Calculated properties

At the PBEsol level, Cu4PtTi5 [P4/mmm] shows a mean atomic volume of 14.3 Å³/atom.
At the PET-OMat-S (machine-learned potential) level, Fe5Pb [P4/mmm] shows a c44 of 23.76 GPa, a νH of 0.377, a vL (polycrystal) of 3.816 km s⁻¹, a polycrystalline transverse sound velocity of 1.693 km s⁻¹ and a θD from elastic constants of 235.1 K.
At the PBEsol level, Y2Se3 [Ia-3] shows a theoretical direct band gap of 1.658 eV.
In the lab, BaNiO3 (P63/mmc) shows a volume of 13.20 Å³/atom (diffraction). According to TPSS, 2H-BaNiO3 [P63/mmc] has a mean atomic volume of 13.3 Å³/atom.
According to HSE06, Cl2FSn [I4/mmm] has a mean atomic volume of 29.9 Å³/atom.
According to r2SCAN, PdSe2Ti6 [P-62m] has a bulk modulus of 142 GPa.
At the PBEsol level, AsCsNaRb [P63mc] (4 GPa) shows an electron effective mass of 0.17 m0.
At the rVV10 level, Mo2ReS3Se3 [Cm] shows a mean atomic volume of 19.9 Å³/atom.
According to PET-OMat-S (machine-learned potential), Li2NbVSe4 [P-6m2] has a mean atomic volume of 17.8 Å³/atom.
At the HSE06 level, ordered AlP0.25As0.25Sb0.5 [Cm] (ε_[001] = -3%, uniaxial) shows a distance from arsenic to the furthest atom in its first coordination sphere of 2.484 angstrom and an average transverse strain of 0.779 %.
At the r2SCAN level, BaCdClP [R3m] shows a formation enthalpy of -1.36 eV per atom.
At the PET-OMat-S (machine-learned potential) level, Ca2Zn2GeSn [P-6m2] shows a c44 of 34.06 GPa, a νH of 0.188, a vL (polycrystal) of 4.396 km s⁻¹, a polycrystalline transverse sound velocity of 2.726 km s⁻¹ and a θD from elastic constants of 313.0 K.
At the PBEsol level, Co5Zr [F-43m] shows a DOS near EF (about ±0.2 eV) of 1.263 states/eV per atom, a spin polarization near EF of -71.27 %, a GH of 82.35 GPa, an aggregate Young's modulus Y (VRH) of 218.3 GPa, a c11 of 304.2 GPa and a c12 of 160.7 GPa.
At the SevenNet-0 (machine-learned potential) level, MgZn5Te6 [P3m1] shows a lowest zone-center optical phonon frequency (negative if imaginary) of 22.20 cm⁻¹.
Experiment gives unstrained RuTi (B2, Pm-3m) a band gap of 0 eV (a metal, no gap). At the PBEsol+DMFT level, B2 RuTi (ε_[111] = -0.5%, uniaxial) shows a theoretical electronic band gap of 0.00 eV.
At the r2SCAN level, V2WGe2 [P4/mbm] shows a mass per unit volume of 10.01 g/cc, a mean nearest-neighbour distance of 2.502 angstrom, a cell length a of 6.600 angstrom, a lattice constant c of 3.282 angstrom and an average distance from the V site to its 6 nearest neighbors of 2.548 angstrom.
Experimentally, BiS2 (monoclinic high-pressure phase, C2/m) has a band gap of 1.1 eV (powder, UV-Vis-NIR spectroscopy). At the GW (G0W0@r2SCAN) level, BiS2 [C2/m] (ε_[001] = +1.6%, uniaxial) shows a theoretical electronic band gap of 1.65 eV.
At the WC level, LuAu3As2 [C2/m] (remark: doubtful: it includes the strain energy of another functional's geometry) shows a formation enthalpy of -0.27 eV per atom.
At the GW (G0W0@r2SCAN) level, GeO4Zr [P4/nbm] (+1% biaxial strain parallel to (001)) shows a theoretical direct band gap of 5.411 eV.
At the SevenNet-l3i5+D3(BJ) (machine-learned potential) level, C10H8N2O2Te [P-1] (remark: doubtful: it relaxed to a cell whose proportions differ from the given one's by over 8%) shows a lowest zone-center optical phonon frequency (negative if imaginary) of 38.80 cm⁻¹.
At the PBEsol level, Au3Ag2Zn [Cmmm] (-1% uniaxial strain along [100]) shows a DOS near EF (about ±0.4 eV) of 0.275 states/eV per atom, a strain energy of 0.171 meV per atom and a longitudinal stress in uniaxial tension (+) or compression (−) of -0.412 GPa.
At the LDA level, MoPt12 [Im-3] (remark: doubtful: it includes the strain energy of another functional's geometry) shows a formation enthalpy of 0.00 eV per atom.
According to r2SCAN, Cd6S5Te [R3] (uniaxial ε_[1-100] = +1%, ε⊥ = 0) has a directionally averaged hole effective mass (harmonic mean) of 0.437 m0, a strain energy of 0.426 meV per atom and a longitudinal stress in uniaxial tension (+) or compression (−) of 0.782 GPa.
At the HSE06 level, AgCo [R-3m] (+1.6% biaxial strain parallel to (0001)) shows a theoretical electronic band gap of 0.00 eV.